monoclinic ordered Ga0.5Al0.5P0.25Sb0.5As0.25 (#5) by DFT (PBEsol) → V/N 24.9 Å3/atom
monoclinic AuAgBaF6 (#5) by r2SCAN+D3(BJ)-ATM → V/N 17.0 Å3/atom
Cu3Te2 (P4mm) by hybrid DFT (HSE06) → V/N 19.9 Å3/atom
monoclinic Fe2As2O7 (#12) by DFT (r2SCAN) (remark: doubtful: it relaxed to a cell whose proportions differ from the given one's by over 8%) → V/N 12.1 Å3/atom
orthorhombic In3Zn3Pt2PdZr3 (#44), at p = 20 GPa by vdW-DF2 → V/N 17.2 Å3/atom
orthorhombic In3P2As (#44) by DFT (PBEsol) → V/N 26.2 Å3/atom
wurtzite InAs, +2% uniaxial deformation along [11-20] by HISS → V/N 28.1 Å3/atom [measured: unstrained InAs (F-43m): volume = 27.79 Å³/atom (diffraction)]
monoclinic YLiI4 (#10) by r2SCAN+D3(BJ) → V/N 37.2 Å3/atom
tetragonal TaCuAg2Te4 (#111) by DFT (PBEsol) → V/N 29.1 Å3/atom
Cd3Hg2SeTe4 (R3m), -1.6% biaxial strain in the (10-10) plane by DFT (PBEsol) → V/N 32.6 Å3/atom
tetragonal ZnBeGe2N4 (#82) by DFT (PBEsol) → V/N 10.2 Å3/atom
triclinic Zn2Au8ScHf (#2), at p = 4.5 GPa by MACE-MPA-0 (machine-learned potential) → V/N 17.4 Å3/atom